Computed values

We ran DD-r2SCANH on the neutral Va$_\text{P}$ defect in BeGePAs [I2$_{1}$2$_{1}$2$_{1}$] (64-site supercell) (remark: doubtful) and found that its computed widest gap near the Fermi level is 0.573 eV. We ran DFT-HSE06 on Ta substituting for Ti (site 1 of 3) in ZrTi3Pt4Si4 [Pm] (1 in 6) and found that its density of states within about 0.4 eV of the Fermi level is 0.290 states/eV per atom. When MgPtPdAl [F$\bar{4}$3m] is calculated with EAM (force field) (remark: without LO-TO splitting), the highest zone-center phonon frequency is 321 cm-1. We ran DFT-PBEsol on a neutral O interstitial in CaAu2 [Imma] (24-atom cell) and found that its density of states within about 0.4 eV of the Fermi level is 0.299 states/eV per atom. When MnRuIrGe [F$\bar{4}$3m] is calculated with r2SCAN+rVV10, the density of states within about 0.2 eV of the Fermi level is 0.552 states/eV per atom, the mean Fermi velocity is 3.224 10⁵ m/s, the spin polarisation near the Fermi level is 92.20 % and the largest spin moment on one atom is 3.673 μB. We ran TASK on the (11-20) surface of RbTlI2 [R3m] (12.3 Å film) and found that its computed smallest direct gap is 4.735 eV. We ran DFT-PBEsol on IrIn2 [I4/mcm] and found that its lattice constant a is 6.421 Å, its lattice constant c is 5.724 Å, its density is 11.87 g/cm³, its mean distance to the nearest neighbour is 2.774 Å and its mean distance from Ir to its 10 nearest neighbours is 2.792 Å. We ran DFT-r2SCAN on CaMg$_{6}$Cu$_{6}$ [P6/mmm] and found that its lattice constant a is 5.233 Å and its lattice constant c is 9.175 Å. We ran DFT-r2SCAN on the (001) surface of LaPdSn2 [Cmcm] (4.6 Å film) and found that its mean distance to the nearest neighbour is 2.806 Å, its distance between the film's outermost nuclei is 2.585 Å and its shortest distance between two atoms is 2.681 Å. When Sr$_{2}$Ir$_{2}$Si [C2/c] is calculated with PET-OMat-S (machine-learned potential), the shear modulus (Hill average) is 31.08 GPa, the Young's modulus (Hill average) is 82.39 GPa, the Poisson's ratio (Hill average) is 0.326, the longitudinal speed of sound in a polycrystal is 3.742 km/s, the transverse speed of sound in a polycrystal is 1.903 km/s and the elastic Debye temperature is 224.1 K. We ran DFT-PBEsol on a neutral Ga vacancy (site 2 of 2) in LiAgGa2S4 [I-4] (32-atom cell) (remark: doubtful) and found that its net spin moment of the cell is 0.152 μB and its largest spin moment on one atom is 0.011 μB. When RuIr$_{2}$NiAl$_{4}$ [P4mm] is calculated with DFT-r2SCAN, the volume is 13.0 Å³/atom. We ran DFT-HSE06 on the (11-20) surface of ScCuOS [R-3m] (5.4 Å film) and found that its surface energy is 0.87 J/m2. When the Pb$_\text{Zr}$ defect in Hf$_{3}$Zr$_{2}$CN$_{4}$ [C2/m] (substituted fraction x = 1/6) is calculated with DFT-HSE06, the substitution energy is 7.49 eV. We ran DFT-HSE06 on the (100) surface of In4GaAs2Sb3 [Imm2] (6.7 Å film) and found that its electron affinity is 4.28 eV. When TaMnNi3Rh3 [Amm2] is calculated with DFT-r2SCAN, the computed band gap is 0.00 eV. We ran DFT-HSE06 on a neutral In-on-Lu antisite in Ba2LuInSe5 [P21] (36-atom cell) and found that its computed widest gap near the Fermi level is 2.036 eV and its computed gap between filled and empty levels is 2.036 eV. We ran DFT-r2SCAN on the Pt$_\text{Ni}$ defect (site 1 of 3) in Ni$_{7}$Sn [P$\bar{6}$m2] (substituted fraction x = 1/21) and found that its lattice constant a is 5.111 Å, its lattice constant c is 4.179 Å, its mean distance from the doped site to its 12 nearest neighbours is 2.594 Å and its change in volume per atom is 1.699 %. We ran DFT-r2SCAN on Ga substituting for Zn in BaIrNiZn [R3m] (1 in 8) and found that its density of states within about 0.4 eV of the Fermi level is 0.615 states/eV per atom. We ran TASK on a (10-10) film of Pt$_{3}$GeBi$_{5}$ (slab thickness of about 11 Å, indexed in the ordered cell, Bi atoms nearest the surface replaced with As) and found that its density of states within about 0.2 eV of the Fermi level is 0.457 states/eV per atom. When TaSe2 (P63/mmc) is measured, the work function is 5.5 eV (film, 4 layers, in-situ ultraviolet photoemission). We ran HSE06+D3(BJ) on a sheet of 4Ha-tantalum diselenide (3-layer) (remark: doubtful: the cells may differ in a second way, such as a distortion that only some of them made, so their differences needn't come from the stated change) and found that its work function is 5.61 eV. We ran DFT-HSE06 on a BaZn$_{2}$Bi$_{2}$(100) slab [I4/mmm] (film thickness 10.0 Å) and found that its density of states within about 0.2 eV of the Fermi level is 0.155 states/eV per atom. When La$_{4}$Br$_{5}$Cl [C2/m] is calculated with DFT-HSE06, the density of states within about 0.4 eV of the Fermi level is 0.374 states/eV per atom. When AgTeF$_{6}$ [Fm$\bar{3}$m] is calculated with TM, the density of states within about 0.2 eV of the Fermi level is 0.173 states/eV per atom. When BaSiTe$_{3}$ [P$\bar{1}$] is calculated with DFT-r2SCAN, the volume is 37.5 Å³/atom. We ran r2SCAN+D3(BJ) on the Sn$_\text{Si}$ defect (site 3 of 3) in Ca$_{4}$Au$_{5}$Si$_{3}$ [Cm] (substituted fraction x = 1/9) and found that its density of states within about 0.4 eV of the Fermi level is 0.301 states/eV per atom. We ran DFT-r2SCAN on the P$_\text{O}$ defect in pyrite-type iridium oxide (substituted fraction x = 1/16) and found that its density of states within about 0.4 eV of the Fermi level is 0.580 states/eV per atom. We ran DFT-r2SCAN on N substituting for C (next to 4 W) in W2TiSiC4 [P3m1] (1 in 16) and found that its substitution energy is -1.08 eV. We ran DFT-r2SCAN on a CaAl$_{2}$Te$_{4}$(100) slab [I422] (film thickness 4.0 Å) and found that its surface energy is 0.18 J/m2. We ran rMS-RPBEl on a Nb$_{8}$In(110) slab [I4/mmm] (film thickness 6.9 Å) (remark: doubtful: it includes the strain energy of another functional's geometry) and found that its surface energy is 2.58 J/m2. When Hg$_{2}$Mg$_{2}$SSe$_{3}$ [Cm] is calculated with PET-OMAD-S (machine-learned potential), the volume is 26.6 Å³/atom. When the (010) surface of TlSbO4 [Cmmm] (10.8 Å film) is calculated with WC, the computed smallest direct gap is 0.382 eV.